We ran r2SCAN+rVV10 on CsKAgI3 (P21/m) and found that its theoretical spin-orbit-corrected direct band-gap energy is 2.79 eV.
We ran r2SCAN+rVV10 on Na3SbSe3 (P213) and found that its theoretical spin-orbit-corrected direct band-gap energy is 2.28 eV.
When Cs2TeOF4 (Cmcm) is calculated with r2SCAN, the theoretical spin-orbit-corrected direct band-gap energy is 5.62 eV.
We ran r2SCAN+rVV10 on Cs2InSn2Br7 (I4/mmm) and found that its theoretical spin-orbit-corrected direct band-gap energy is 0.93 eV.
When PdK2Sb2 (Cmcm) is calculated with r2SCAN+rVV10, the theoretical spin-orbit-corrected direct band-gap energy is 0.87 eV.
We ran r2SCAN+rVV10 on Cs2SbCl7 (Fm-3m) and found that its theoretical spin-orbit-corrected direct band-gap energy is 1.29 eV.
When Ga2TeS2 (Cc) is calculated with r2SCAN, the theoretical spin-orbit-corrected direct band-gap energy is 0.98 eV.
When Ca7PoBr12 (R-3) is calculated with r2SCAN+rVV10, the theoretical spin-orbit-corrected direct band-gap energy is 3.67 eV.
We ran r2SCAN on Sn2Cs2Ge2O7 (P-3m1) and found that its theoretical spin-orbit-corrected direct band-gap energy is 3.51 eV.
When Ra2ZnAs2 (Ibam) is calculated with r2SCAN+rVV10, the theoretical spin-orbit-corrected direct band-gap energy is 0.96 eV.
We ran r2SCAN+rVV10 on Sc3KTe5 (C2/m) and found that its theoretical spin-orbit-corrected direct band-gap energy is 0.57 eV.
When PtK2I2Br4 (I4/mmm) is calculated with r2SCAN+rVV10, the theoretical spin-orbit-corrected direct band-gap energy is 0.88 eV.
We ran r2SCAN+rVV10 on Ca2TlNaCl8 (P2/m) and found that its theoretical spin-orbit-corrected direct band-gap energy is 2.53 eV.
We ran r2SCAN+rVV10 on Pt2CsS3 (R-3m) and found that its theoretical spin-orbit-corrected direct band-gap energy is 1.32 eV.
We ran r2SCAN on Li4NI (Pbcm) and found that its theoretical spin-orbit-corrected direct band-gap energy is 2.27 eV.
We ran r2SCAN+rVV10 on Hg3GeTe2F6 (C2/m) and found that its theoretical spin-orbit-corrected direct band-gap energy is 2.84 eV.
We ran r2SCAN on CaThP2O8 (P-1) and found that its theoretical spin-orbit-corrected direct band-gap energy is 5.32 eV.
When Tl2Na3CsI6 (C2/m) is calculated with r2SCAN+rVV10, the theoretical spin-orbit-corrected direct band-gap energy is 3.07 eV.
As measured, HfO2 (monoclinic, P21/c) has a smallest direct gap of 5.61 eV (powder, 300 K, diffuse reflectance). We ran r2SCAN on HfO2 (Pmn21) and found that its theoretical spin-orbit-corrected direct band-gap energy is 4.52 eV.
We ran r2SCAN+rVV10 on Ni2RbTe3 (P-3m1) and found that its theoretical spin-orbit-corrected direct band-gap energy is 0.35 eV.
When K3WOS4H (Pmn2_1) is calculated with r2SCAN+rVV10, the theoretical spin-orbit-corrected direct band-gap energy is 2.54 eV.
When Th3AsN3 (R-3) is calculated with r2SCAN, the theoretical spin-orbit-corrected direct band-gap energy is 0.70 eV.
We ran r2SCAN on AuAsF6 (Ia-3) and found that its theoretical spin-orbit-corrected direct band-gap energy is 0.60 eV.
We ran r2SCAN on RaHfP2O8 (C2/m) and found that its theoretical spin-orbit-corrected direct band-gap energy is 5.62 eV.